Calculated properties

Task: estimate the r²SCAN result for Ta5V in P4/mmm, tetragonal.
Answer: minimum optical phonon frequency ω_min at the Γ point (imaginary modes negative) 55.11 cm-1

As measured, F6Na2Ti (P-3m1) has a volume of 13.93 Å³/atom (diffraction).
Q: What does r²SCAN+D3(BJ)-ATM give for F6Na2Ti in P-31m, trigonal?
A: The volume is 12.6 Å3/atom.

When unstrained FLi (Fm-3m) is measured, the band gap is 13.6 eV (direct).
Task: estimate the HSE result for B1 FLi (+1.6% biaxial strain in (110), no Poisson relaxation).
Answer: calculated smallest direct gap 11.14 eV

Q: What does MACE-MPA-0 (machine-learned potential) give for BaPt3Ni2 in P6/mmm?
A: The volume is 18.0 Å3/atom.

Q: What does AM05 give for CuPdSr2 in R3m, rhombohedral (ε_biax = -3% in the (11-20) plane)?
A: The density of electronic states g(E) within roughly 0.2 eV on either side of the Fermi level is 0.650 states/eV per atom and the average electron speed at the Fermi level is 4.612 10⁵ m/s.

Q: What does PET-OMAD-S (machine-learned potential) give for PSnSr in P4/nmm, tetragonal?
A: The heat of formation is -0.77 eV per atom.

Task: estimate the GGA-PBEsol result for TiSi3C4 in P3m1 (+0.8% uniaxial strain along [0001]) (remark: without LO-TO splitting).
Answer: highest phonon wavenumber at q = 0 (without LO–TO splitting) 843 cm-1

Q: What does r²SCAN give for Ga2VZn in P4/mmm, tetragonal?
A: The crystallographic density Dx is 7.454 g/cm^3, the avg. NN distance rNN is 2.698 angstrom, the lattice parameter a is 3.921 angstrom, the length of lattice vector c is 3.706 angstrom and the average nearest-neighbor distance at the 12-coordinate V site is 2.723 angstrom.

Task: estimate the GGA-PBEsol result for CaMg2P2 in P-3m1 (-2.4% uniaxial strain along [0001]).
Answer: energy difference ΔE with respect to the unstrained lattice 3.420 meV/atom and σ_uniaxial (tensile > 0) -2.106 GPa

Task: estimate the vdW-DF2 result for InNaTe2 in R-3m, rhombohedral.
Answer: minimum optical phonon frequency ω_min at the Γ point (imaginary modes negative) 31.84 cm-1

Q: What does r²SCAN+D3(BJ) give for AlLaLi2O4 in I-42m, tetragonal?
A: The conduction-band effective mass is 1.01 mₑ.

Q: What does PET-OMat-S (machine-learned potential) give for C2Ge3Pb5 in Cm, monoclinic?
A: The minimum optical phonon frequency ω_min at the Γ point (imaginary modes negative) is 30.04 cm-1.

Q: What does r²SCAN give for CaNi4O6S2 in P-3m1, trigonal?
A: The heat of formation is -1.14 eV per atom.

Q: What does HISS+SOC give for In2Au2Pd in P-3m1?
A: The calculated band gap is 0.00 eV.

Q: What does DD-PBE0 give for MgZn3Se3Te in Cm?
A: The calculated band gap is 2.08 eV.

Task: estimate the HSE result for CuV in P21/m, monoclinic.
Answer: heat of formation 0.16 eV per atom

Task: estimate the TM result for AlInN4Sc2 in Cmmm, orthorhombic (remark: doubtful).
Answer: conduction-band effective mass 0.30 mₑ

Task: estimate the PET-OMat-S (machine-learned potential) result for AsCa2K2P in P4mm, tetragonal (remark: without LO-TO splitting).
Answer: highest phonon wavenumber at q = 0 (without LO–TO splitting) 232 cm-1

Q: What does GGA-PBEsol give for O3Sn2Zn in C2/m, monoclinic?
A: The Debye temperature (elastic) is 214.5 K.

Q: What does optB88-vdW give for Sc2SeTe2 in Cc, monoclinic (shear strain of +4.5% between the [010] and [001] directions)?
A: The calculated band gap is 0.49 eV.

Q: What does evGW0@r²SCAN give for PtSe4Sn in Imma, orthorhombic?
A: The calculated band gap is 1.09 eV.

Task: estimate the HSE result for LaPRh in I41md, tetragonal.
Answer: heat of formation -1.47 eV per atom

Task: estimate the HSE06+D3(BJ) result for Bi2S2Se in C2/m, monoclinic.
Answer: volume 25.6 Å3/atom

Q: What does GGA-PBEsol give for HfOSc2 in P63/mmc, hexagonal?
A: The crystallographic density Dx is 7.127 g/cm^3, the avg. NN distance rNN is 2.453 angstrom, the lattice parameter a is 3.144 angstrom, the length of lattice vector c is 15.48 angstrom and the average nearest-neighbor distance at the 12-coordinate Hf site is 3.152 angstrom.